Simulation summary

| compound | symmetry | theory | result | expt. |
|---|---|---|---|---|
| triclinic MgMn8Si10O30 | P1 | r²SCAN+U shifted to the HSE06 gap | computed absorption onset relative to the band gap 0.60 eV; E_onset (direct absorption, α = 10/μm) 6.33 eV; optical absorption coefficient for vertical transitions at a wavelength of 589 nm 0.00 per μm; ideal solar conversion efficiency of a 0.5 micron thick PV cell without phonon-assisted absorption 11.7 % | - |
| PtAuGa | Imm2 | r²SCAN | density of states at the Fermi level with spin-orbit coupling 0.34 per eV per atom | - |
| tetragonal CsCaICl2 | P4/mmm | r²SCAN+rVV10 | cesium 5p occupation number per atom 6.0; mean energy of the filled cesium 5p states measured from the valence band edge -6.65 eV; iodine 5p occupation number per atom 5.7; mean energy of the filled iodine 5p states measured from the valence band edge -0.72 eV; chlorine 3p occupation number per atom 5.8; mean energy of the filled chlorine 3p states measured from the valence band edge -1.48 eV | - |
| trigonal YMgAl4 | P-3m1 | r²SCAN | Re(ε) at 633 nm -7.2; imaginary part of the relative permittivity at 633 nm 32 | - |
| cubic lutetium polonide (LuPo) | Fm-3m | r²SCAN+rVV10 | interband contribution to ε2 at 3 eV 4.4; interband contribution to ε2 at 5 eV 11 | - |
| monoclinic C6H13CdNO9 | P21 | r²SCAN + spin-orbit coupling | spin-splitting energy ΔE (VB) 5 meV; SOC-induced conduction-band spin splitting 0.00 meV | - |
| tetragonal Sr2Pd3Zn4Al | P-4m2 | r²SCAN | spectral width of the hyperbolic regime 0.00 eV; mean interband ε″ (800–2500 nm) 42 | - |
| monoclinic CH6MnN10 | P21/c | r²SCAN+rVV10 shifted to the HSE06 gap | zero-frequency electronic refractive index 1.86; high-frequency relative permittivity 3.46; index of refraction at 589 nm 1.92; Δn(λ → ∞) 0.493; birefringence (λ = 589 nm) 0.539; Abbe number 19 | - |
| tetragonal calcium nitride fluoride (Ca2NF) | I41/amd | r²SCAN | mean Bader charge on calcium atoms 1.46 e; mean Bader charge on nitrogen atoms -2.03 e; mean Bader charge on fluorine atoms -0.90 e | - |
| Mg4Co | Ibam | r²SCAN | volume 19.5 Å3/atom | - |
| Hf3InC | Cmcm | r²SCAN | nearest-neighbour Hf–C distance 2.26 Å; nearest-neighbour Hf–In distance 2.99 Å | - |
| cubic Ra2EuRhO6 | Fm-3m | r²SCAN | nearest-neighbour Rh–O distance 1.97 Å; nearest-neighbour Eu–O distance 2.28 Å; nearest-neighbour Ra–O distance 3.01 Å | - |
| eta-Ti3N2 | R-3m | r²SCAN | worst-axis resistivity scaling figure of merit ρ0 × λ 24.1 ×10⁻¹⁶ Ω m² | - |
| monoclinic Ba2SrSb2 | P21/c | r²SCAN+rVV10 | hole effective mass at 16° from the c* axis 1.1 m_e; hole effective mass along the b axis 2.1 m_e; effective mass of holes at 16° to the a-axis 5.3 m_e | - |
| triclinic C12H16Cl2N2Si | P-1 | r²SCAN+rVV10 | shear modulus 6.3 GPa; elastic modulus 16.3 GPa; lateral contraction ratio ν 0.30; theoretical density 1.48 g/cm³; bulk modulus −V(∂P/∂V) 12.8 GPa; AU 2.3 | - |
| monoclinic Ca3Ga3Si | C2/m | r²SCAN | interband contribution to ε2 at 0.5 eV 39; interband contribution to ε2 at 0.75 eV 29; interband contribution to ε2 at 1 eV 25; interband contribution to ε2 at 1.25 eV 20; interband contribution to ε2 at 1.5 eV 20; interband contribution to ε2 at 2 eV 16 | - |
| triclinic TlSn2VCl8 | P-1 | r²SCAN+U+rVV10 | θCW 0.65 K | - |
| orthorhombic Ba3Pd2P2 | Immm | r²SCAN+rVV10 | barium 5p occupation number per atom 6.0; normalized first moment of the occupied Ba 5p projected density of states about EF -13.88 eV; palladium 4d occupation number per atom 9.5; normalized first moment of the occupied Pd 4d projected density of states about EF -3.05 eV; phosphorus 3p occupation number per atom 4.5; normalized first moment of the occupied P 3p projected density of states about EF -2.48 eV | - |
| hexagonal Sr3SbAs2 | P-62m | HSE | computed Eg 0.37 eV | - |
| monoclinic RbNaWS4 | P21/m | r²SCAN+rVV10 | computed direct gap Eg,dir with spin-orbit coupling included 2.09 eV | - |
| hexagonal BaPt3AuGa | P-6m2 | r²SCAN | Fermi-level density of states 0.31 per eV per atom | - |
| HfPd6Au2 | P42/mnm | r²SCAN | density of states at the Fermi level with spin-orbit coupling 0.38 per eV per atom | - |
| trigonal AgRhNpO6 | P-31c | r²SCAN | Rh spin moment magnitude (with SOC) 0.16 μB; Np spin moment magnitude (with SOC) 0.94 μB | - |
| hexagonal CrPd5 | P-62m | r²SCAN | volume 14.9 Å3/atom | - |
| Sr2FeAs2O6 | C2/m | r²SCAN+U | mean Bader charge on strontium atoms 1.60 e; mean Bader charge on iron atoms 1.49 e; mean Bader charge on arsenic atoms 1.62 e; mean Bader charge on oxygen atoms -1.32 e | - |
| hexagonal Y3Mg3PtAl2 | P-62m | r²SCAN | interband contribution to ε2 at 0.5 eV 62; interband contribution to ε2 at 0.75 eV 43; interband contribution to ε2 at 1 eV 31; interband contribution to ε2 at 1.25 eV 24; interband contribution to ε2 at 1.5 eV 26; interband contribution to ε2 at 2 eV 18 | - |
| hexagonal Rb6AsP | P-6m2 | r²SCAN+rVV10 | volume 40.6 Å3/atom | - |
| C2H18MgN2O12S2 | P-1 | r²SCAN+rVV10 | volume 8.2 Å3/atom | volume = 8.56 Å³/atom (293 K, diffraction) |
| orthorhombic CaHoCuS3 | Cmcm | r²SCAN | nearest-neighbour Cu–S distance 2.31 Å; nearest-neighbour Ho–S distance 2.71 Å; nearest-neighbour Ca–S distance 2.85 Å | - |
| CaPuBr6 | R-3 | r²SCAN+rVV10 | computed Eg 0.82 eV | - |
| monoclinic CuAuTeSe3 | P21/m | r²SCAN | reflectance at 450 nm 44 %; reflectance at 550 nm 47 %; reflectance at 633 nm 46 %; reflectance at 650 nm 46 % | - |
| hexagonal Ba3Zn3Bi | P63/m | r²SCAN | mean interband ε″ (800–2500 nm) 20 | - |